Computed values

ScZnAlO4 (R3m), -1.2% uniaxial strain along [0001] | r2SCAN meta-GGA | length of lattice vector a 3.234 Å | unit-cell edge length c 25.01 Å | mass density 4.428 g/cc | mean NN distance 1.919 Å | shortest bond length from Al to its first coordination sphere 1.849 Å | largest Al–ligand distance in the first coordination shell 1.867 Å
orthorhombic chromium tetraboride (Immm), uniaxially strained by +1.6% along [100] | r2SCAN meta-GGA | length of lattice vector a 2.894 Å | b-axis length 4.718 Å | unit-cell edge length c 5.452 Å | mass density 4.248 g/cc | mean NN distance 1.798 Å | shortest bond length from B to its first coordination sphere 1.727 Å [experimental value: CrB4 (Immm): a = 2.866, b = 4.744, c = 5.477 Å (diffraction, on the paper's own axes); unstrained CrB4 (Pnnm): density = 4.25 g/cm³ (theoretical density)]
rock-salt NaBr (Fm-3m) | r2SCAN meta-GGA | length of lattice vector a 5.948 Å | mass density 3.248 g/cc | mean NN distance 2.974 Å | mean separation ⟨d⟩ between bromine and its 6 closest neighbors 2.974 Å [experimental value: a = 5.974 Å (305 K, diffraction), density = 3.21 g/cm³ (cubic, 293 K)]
hexagonal GePd3Pt3Si2 (P-62m) | r2SCAN meta-GGA | length of lattice vector a 6.445 Å | unit-cell edge length c 3.703 Å | mass density 12.88 g/cc | mean NN distance 2.446 Å
trigonal MgSe2Te2Zn3 (P3m1), at a pressure of 2 GPa | HSE06 hybrid DFT | length of lattice vector a 4.168 Å | unit-cell edge length c 13.87 Å | mass density 5.042 g/cc | mean NN distance 2.525 Å | shortest bond length from Mg to its first coordination sphere 2.676 Å | largest Mg–ligand distance in the first coordination shell 2.751 Å
hexagonal-diamond germanium (P63/mmc), biaxially strained by +2.4% in the (11-20) plane | r2SCAN meta-GGA | length of lattice vector a 4.060 Å | unit-cell edge length c 6.760 Å | mass density 5.080 g/cc | mean NN distance 2.472 Å | shortest bond length from Ge to its first coordination sphere 2.472 Å | largest Ge–ligand distance in the first coordination shell 2.519 Å [experimental value: Ge (P63/mmc): a = 3.986, c = 6.577 Å (nanostructure, synchrotron X-ray diffraction); unstrained Ge (α, Fd-3m): density = 5.32 g/cm³]
SrIn2I4 (C2/m) | r2SCAN meta-GGA | length of lattice vector a 15.70 Å | b-axis length 4.784 Å | unit-cell edge length c 10.55 Å | mass density 4.409 g/cc | mean NN distance 3.275 Å | angle between the a and c axes of the conventional cell 128.3 deg
monoclinic Cl2F2Sn (P2/c), at a pressure of 4.5 GPa | r2SCAN+D3(BJ) | length of lattice vector a 4.832 Å | b-axis length 7.416 Å | unit-cell edge length c 4.963 Å | mass density 4.255 g/cc | mean NN distance 2.138 Å | average nearest-neighbor distance at the 2-coordinate Sn site 2.045 Å
Al3InS6 (Cm), +2% biaxial strain in the (001) plane | r2SCAN meta-GGA | length of lattice vector a 12.83 Å | b-axis length 6.908 Å | unit-cell edge length c 7.004 Å | mass density 2.437 g/cc | mean NN distance 2.264 Å | shortest bond length from Al to its first coordination sphere 2.206 Å
K2TeBr4I2 (C2/m) | r2SCAN meta-GGA | length of lattice vector a 13.57 Å | b-axis length 7.708 Å | unit-cell edge length c 7.945 Å | mass density 3.779 g/cc | mean NN distance 2.932 Å | angle between the a and c axes of the conventional cell 124.5 deg
tetragonal Nb4Si4TaTi (P4/m), biaxially strained by -0.5% in the (001) plane | r2SCAN meta-GGA | length of lattice vector a 6.653 Å | unit-cell edge length c 3.515 Å | mass density 7.609 g/cc | mean NN distance 2.513 Å | shortest bond length from Si to its first coordination sphere 2.398 Å | largest Si–ligand distance in the first coordination shell 2.687 Å
tetragonal CuIr2Ru (P4/mmm) | r2SCAN meta-GGA | length of lattice vector a 2.706 Å | unit-cell edge length c 7.334 Å | mass density 16.98 g/cc | mean NN distance 2.647 Å
cubic Mg4Se3Te (Pm-3m), biaxially strained by -1% in the (111) plane | HSE06 hybrid DFT | length of lattice vector a 5.571 Å | mass density 4.435 g/cc | mean NN distance 2.785 Å | shortest bond length from Mg to its first coordination sphere 2.785 Å | largest Mg–ligand distance in the first coordination shell 2.785 Å | ε_⊥ (normal to the (111) plane) 0.580 %
orthorhombic NbO4Sb (Cmc21), biaxially strained by +1.6% in the (001) plane | HSE06 hybrid DFT | length of lattice vector a 3.976 Å | b-axis length 14.94 Å | unit-cell edge length c 5.733 Å | mass density 5.436 g/cc | mean NN distance 1.943 Å | shortest bond length from Sb to its first coordination sphere 2.003 Å [experimental value: unstrained NbO4Sb (stibiocolumbite, Pna21): density = 5.68 g/cm³]
CuInSe2 (P-4m2), -1.5% biaxial strain in the (001) plane | r2SCAN meta-GGA | length of lattice vector a 4.064 Å | unit-cell edge length c 5.891 Å | mass density 5.739 g/cc | mean NN distance 2.465 Å | shortest bond length from Se to its first coordination sphere 2.416 Å | largest Se–ligand distance in the first coordination shell 2.611 Å [experimental value: unstrained CuInSe2 (chalcopyrite, I-42d): density = 5.77 g/cm³]
orthorhombic strontium dioxide (Cmcm), uniaxially strained by +1.5% along [001] | r2SCAN meta-GGA | length of lattice vector a 5.129 Å | b-axis length 8.250 Å | unit-cell edge length c 4.967 Å | mass density 3.780 g/cc | mean NN distance 1.828 Å | shortest bond length from O to its first coordination sphere 1.495 Å [experimental value: unstrained SrO2 (I4/mmm): density = 4.78 g/cm³]